orthorhombic PbBr2; vdW-DF-cx; lattice parameter along the a axis 7.932 Å; unit cell dimension b 4.711 Å; lattice constant c 9.553 Å; vs measured: a = 8.068, b = 4.767, c = 9.466 Å (on the paper's own axes)
NiCr2O4 (space group Fd-3m); r2SCAN0 (remark: in its own antiferromagnetic order); magnetization M 0.00 μB/atom; vs measured: saturation moment per atom 0.0471 μB (spinel)
PrLuSe3 (space group Cmcm); r2SCAN; formation enthalpy -2.16 eV atom⁻¹
Eu (space group Im-3m); vdW-DF3-opt2; bulk elastic modulus 17 GPa; vs measured: Eu (bcc, Im-3m): bulk modulus 8.3 GPa (300 K)
TeCl4 (space group C2/c); PBEsol; lattice parameter along the a axis 17.648 Å; unit cell dimension b 10.708 Å; lattice constant c 15.751 Å; crystallographic angle β 116.11 degrees
defect chalcopyrite HgIn2Te4; optB88-vdW; formation enthalpy -0.26 eV atom⁻¹
wurtzite-derived Zn2PN3; BLYP; formation enthalpy -0.25 eV atom⁻¹
Na2CdGe2Se6 (space group Cc); PBE; formation enthalpy -0.61 eV atom⁻¹